crystal  symmetry  case  functional  bandgap calculated with G0W0 [eV]  lab value
Ca3WO6  P21/c  -  G0W0@r2SCAN  5.30  band gap 3.6 eV (powder, diffuse reflectance)
F₂Ga₆IO₁₄Sb  Imm2  -  G0W0@r2SCAN  2.62  -
C₁₂GeSi₁₁  Pmc2₁  against: water  G0W0@r2SCAN  3.37  -
ClO₄Rb  I4₁/amd  -  G0W0@r2SCAN  9.88  -